Computed values

Hf₂PSn (P6₃/mmc)
functional: r2SCAN+rVV10
volume per atom: 20 Å3/atom

Pd13Ge2 (C2/m)
functional: r²SCAN
width of the photon-energy range with indefinite permittivity: 0.00 eV
CIELAB chroma C*_ab: 4
L* colour parameter: 84
a* (CIE 1976 L*a*b*): 1
b*: 4
minimum plasma energy over polarizations: 3.47 eV

Cu₂In₂MgS₅ (C222₁)
functional: HSE
theoretical energy gap: 1.7 eV

chalcopyrite CuGaTe₂
functional: AMSET without the carriers' screening of phonons (r2SCAN's bands fitted to HSE06's, with spin-orbit coupling)
POP share of the total hole scattering rate at 600 K (pure crystal): 89 %
AMSET p-type PF_best/PF_worst at 600 K and the optimal doping for the best axis: 1.1
p-type PF_max (AMSET, best axis, 600 K): 30.0 μW/(cm K²)
hole conductivity σ_p from AMSET (10¹⁹ holes/cm³, 600 K): 120 S/cm
hole drift mobility μ computed using AMSET at a carrier density of 10¹⁹ cm⁻³ and 600 K: 75 cm² V⁻¹ s⁻¹

CoFe₃Ga (R3̄m)
functional: r²SCAN
enthalpy of formation: -0.1 eV per atom

Ca₂O₆RuTi (P2₁/c)
functional: r²SCAN
enthalpy of formation: -2.8 eV per atom

β-NOTa (P2₁/c)
functional: r2SCAN+D4
theoretical energy gap: 2.3 eV
measured: band gap 2.5 eV (approximate value)

N₆Sc₅Zr (C2/m)
functional: r2SCAN with the coupling to phonons
linear specific heat coefficient γ_el (r2SCAN, incl. any SOC correction): 4.39 mJ/(mol K²)

CuInTe₂ (I4̄2d)
functional: r²SCAN
theoretical energy gap: 0.4 eV
measured: band gap 0.95 eV

CuO₂Rb₃ (P4₁2₁2)
functional: r2SCAN+U
volume per atom: 23 Å3/atom
measured: CuO2Rb3 (P21/c): volume 23.79 Å³/atom (diffraction)

INSr₂ (R3̄m)
functional: r2SCAN+rVV10
mass density: 4.94 g/cm³
energy relative to competing phases: -81 meV/atom
E_coh: 3.88 eV per atom

Mg3NiO4 (Pm-3m), temperature: 300
functional: GGA-PBEsol
remark: without scattering by spins
maximum directional κ_lat at T = 300 K from the phonon BTE with PBEsol force constants: 33.49 W/mK
average κ_L at 300 K without isotope scattering (PBEsol, phonon BTE): 35.52 W/mK
κ_L along a at 300 K (PBEsol, phonon BTE): 33.49 W/mK
lattice thermal conductivity along the b axis at 300 K from the Boltzmann transport equation with PBEsol: 33.49 W/mK
phonon contribution to the thermal conductivity along c at 300 K (Peierls–Boltzmann equation, GGA-PBEsol): 33.49 W/mK